Benchmark for Cu2(OH)3Cl (P21/m)

### Volume
| source | value | notes |
|---|---|---|
| experiment | 10.92 Å³/atom | diffraction |
| r2SCAN+rVV10 | 10.68 Å³/atom | calculated |
| r2SCAN+U+rVV10 | 10.66 Å³/atom | calculated |

### Néel temperature
| source | value | notes |
|---|---|---|
| experiment | 7.2 K | - |
| r2SCAN+U+rVV10 | 13 K | calculated |

### Density
| source | value | notes |
|---|---|---|
| experiment | 3.6 g/cm³ | botallackite, approximate |
| r2SCAN+U+rVV10 | 3.7 g/cm³ | calculated |
| r2SCAN+rVV10 | 3.69 g/cm³ | calculated |